Simulation summary

MgCd3O4 (No. 215)
functional: DFT (PBE)
ρ_calc: 5.631 g/cc
mean nearest-neighbour (NN) spacing: 2.088 angstrom
lattice parameter a: 5.006 angstrom
average distance from the Cd site to its 4 nearest neighbors: 2.228 angstrom

wurtzite gallium nitride (No. 186), +1% biaxial strain parallel to (0001)
functional: DFT (PBE)
frequency of the lowest Γ-point optical mode (negative values denote imaginary frequencies): 137.1 cm-1
mean clamped-ion dielectric constant: 6.109
n_∞ (orientational average): 2.472
lab value: unstrained GaN (P63mc): electronic permittivity = 5.5; unstrained GaN (wurtzite, P63mc): refractive index = 2.29 (at 1240 nm)

SnGeBi4Se8, isolated sheet, biaxial strain ε_∥ = -1.2%
functional: HSE06 hybrid DFT
remark: doubtful
E_vac − E_CBM: 5.51 eV

Ta2W3NbC6 (No. 8)
functional: r2SCAN meta-GGA
DOS near E_F (about ±0.4 eV): 0.454 states/eV per atom

Ti4TeO3 (No. 187)
functional: SevenNet-0 (machine-learned potential)
elastic stiffness coefficient c44: 42.38 GPa
ν_VRH: 0.423
v_L (polycrystal): 5.707 km/s
polycrystalline transverse sound velocity: 2.086 km/s
Debye characteristic temperature from elastic data: 303.8 K

PdFe (No. 221), using the CoFe cell parameters
functional: r2SCAN meta-GGA
DOS near E_F (about ±0.2 eV): 0.955 states/eV per atom
mean Fermi speed: 3.933 10⁵ m/s
spin polarization near the Fermi level: -80.93 %
maximum spin magnetic moment on a single atom: 3.037 μ_B
lab value: unstrained PdFe (CuAuI type, P4/mmm): ordered moment = 2.85 μB (for Fe)

Sn2SSe3, isolated sheet
functional: DFT (PBEsol)
orientationally averaged effective hole mass (harmonic average): 0.390 m_e

TaNbW2O8 (No. 65)
functional: DFT-LDA
heat of formation: -2.64 eV atom⁻¹

BaLaCo2O6 (No. 123), +2% biaxial strain parallel to (001)
functional: DFT (PBEsol)
out-of-plane strain ε_⊥ for the (001) orientation: -1.785 %

Na2MgVF8 (No. 82)
functional: r2SCAN meta-GGA
net magnetic moment μ: 0.08 μ_B/atom

Ga3P2As (No. 119)
functional: MACE-MPA-0 (machine-learned potential)
elastic stiffness coefficient c44: 52.07 GPa
ν_VRH: 0.272
Vickers hardness (empirical model): 6.320 GPa
v_L (polycrystal): 5.511 km/s
polycrystalline transverse sound velocity: 3.084 km/s
Debye characteristic temperature from elastic data: 366.1 K

SnHgSeTe (No. 160)
functional: r2SCAN meta-GGA
remark: doubtful: it includes the strain energy of another functional's geometry
heat of formation: -0.20 eV atom⁻¹

L12 TiZn3 (Pm-3m)
functional: DFT (PBEsol)
lattice parameter a: 3.859 angstrom
ρ_calc: 7.048 g/cc
mean nearest-neighbour (NN) spacing: 2.729 angstrom
lab value: a = 3.932 Å (Cu3Au type (L1_2), X-ray diffraction)

NiCr2PtO6 (No. 65)
functional: r2SCAN meta-GGA
net magnetic moment μ: 0.62 μ_B/atom

beta-Ge3N4 (P63/m), started as P63/m
functional: r2SCAN meta-GGA
calculated direct gap E_g,dir: 2.602 eV

Mn3Fe3Sn2 (P-6m2)
functional: DFT (PBEsol)
calculated bandgap energy: 0.00 eV

Ga4TeSeS2 (No. 156), +0.5% biaxial strain parallel to (0001)
functional: rVV10
elastic strain energy: 0.390 meV per atom
average of the two in-plane principal stresses (tension taken as positive): 0.487 GPa

oldhamite (calcium sulfide)
functional: r2SCAN+D3(BJ)
mean atomic volume: 22.8 Å³/atom
lab value: volume = 23.03 Å³/atom (diffraction)

CdZn2S3 (No. 156), +2.4% biaxial strain parallel to (0001)
functional: DFT (PBE)
calculated direct gap E_g,dir: 1.384 eV

TeSe (No. 123), under uniaxial strain of -2.25% in the [110] direction
functional: DFT (PBEsol)
remark: without LO-TO splitting
highest Γ-point phonon frequency: 162 cm-1

cubic barium titanate
functional: SCAN
remark: doubtful: it includes the strain energy of another functional's geometry
heat of formation: -3.44 eV atom⁻¹
lab value: BaTiO3 (P4mm): formation enthalpy = -1660 kJ/mol (298 K, Barin's thermochemical tables)

ZrW3N4 (No. 12)
functional: PET-OMat-S (machine-learned potential)
mean atomic volume: 10.9 Å³/atom

TaWSe4 (No. 65)
functional: MACE-MPA-0 (machine-learned potential)
heat of formation: -0.34 eV atom⁻¹

Pb2SSe (No. 123), [001] axis strained by +3%, remaining dimensions unchanged
functional: HSE06@PBE
calculated bandgap energy: 0.54 eV
lab value: unstrained PbS0.5Se0.5 (alloy, Fm-3m): band gap = 0.33 eV (300 K)

PtS (P42/mmc), +3% biaxial strain in the (100) plane, other dimensions held
functional: DFT (PBEsol)
remark: without LO-TO splitting
highest Γ-point phonon frequency: 421 cm-1

cubic aluminum phosphide, under uniaxial strain of +1.5% in the [001] direction
functional: DFT (PBEsol)
ρ_calc: 2.344 g/cc
mean nearest-neighbour (NN) spacing: 2.372 angstrom
shortest P nearest-neighbour distance: 2.372 angstrom
longest P bond length in the first coordination shell: 2.372 angstrom
average lateral strain: -0.500 %
lab value: unstrained AlP (F-43m): density = 2.42 g/cm³

Pb2STe (C2/m), -3% uniaxial strain along [001]
functional: WC
calculated direct gap E_g,dir: 0.418 eV

SnSSe, isolated sheet, biaxial strain ε_∥ = +1.6%
functional: PBE+rVV10L
remark: doubtful
VBM depth below vacuum: 6.52 eV

β′-AgZn (No. 221)
functional: DFT (PBEsol)
heat of formation: -0.06 eV atom⁻¹
lab value: formation enthalpy = -13 kJ/mol

Ga2PAs (No. 115), using the In2PAs cell parameters
functional: DFT (PBE)
frequency of the lowest Γ-point optical mode (negative values denote imaginary frequencies): 90.22 cm-1

LiNa2CuSe2 (No. 187)
functional: PET-OMAD-S (machine-learned potential)
elastic stiffness coefficient c44: 16.14 GPa

Ti2SiN (No. 166)
functional: PET-OMat-S (machine-learned potential)
frequency of the lowest Γ-point optical mode (negative values denote imaginary frequencies): 155.1 cm-1